Benchmark for K5SnBi3 (P21/c)

Volume. Calculations give 39.71 Å³/atom with r²SCAN+rVV10. In the lab it is 40.47 Å³/atom (diffraction).